Calculated properties

When orthorhombic ruthenium diboride (uniaxial [001] strain of +2%) is calculated with MACE-MPA-0 (machine-learned potential), the average volume per atom is 9.0 A^3/atom. Experiment gives unstrained RuB2 (Pmmn) a volume of 8.97 Å³/atom (diffraction).
We ran PBEsol+U on copper indium selenide in P63/mmc and found that its average volume per atom is 26.2 A^3/atom. In the lab, CuInSe2 (I-42d) shows a volume of 24.26 Å³/atom (diffraction).
When the Fe-Co-Mn compound Fe5Co4Mn in P4/mmm is calculated with MACE-MPA-0 (machine-learned potential), the average volume per atom is 11.6 A^3/atom.
We ran DFT (PBEsol) on 2H-copper indium oxide (-3% equibiaxial strain in (0001)) and found that its average volume per atom is 13.1 A^3/atom. Experiment gives unstrained CuInO2 (R-3m) a volume of 13.60 Å³/atom (diffraction).
When the Pr-Co-Ga-Sn compound Pr3CoGa8Sn2 in Pmmm is calculated with DFT (PBE), the average volume per atom is 21.6 A^3/atom.
When Na2CrFeF6 in C2/m is calculated with DFT (PBE), the average volume per atom is 12.5 A^3/atom.
We ran MACE-MPA-0 (machine-learned potential) on Sn2CGe in P63mc (+2% equibiaxial strain in (0001)) and found that its average volume per atom is 22.7 A^3/atom.
We ran SevenNet-l3i5 (machine-learned potential) on the Li-Al-Bi compound Li3Al2Bi2 in C2/m (remark: doubtful: it relaxed to a cell whose proportions differ from the given one's by over 8%) and found that its average volume per atom is 24.9 A^3/atom.
When GeBi2Sb2Te7 in P-3m1 is calculated with rev-vdW-DF2, the average volume per atom is 32.4 A^3/atom.
When indium gallium aluminum antimonide (In2Ga2AlSb5) in Imm2 (-3% equibiaxial strain in (001)) is calculated with PBE+D3(BJ), the average volume per atom is 30.7 A^3/atom.
We ran PET-OMat-S+D3(BJ) (machine-learned potential) on tin(IV) oxide in P3221 and found that its average volume per atom is 16.3 A^3/atom. As measured, SnO2 (P42/mnm) has a volume of 11.92 Å³/atom (diffraction).
When SnSi7Ge8 in Pm is calculated with DFT (PBEsol), the average volume per atom is 22.0 A^3/atom.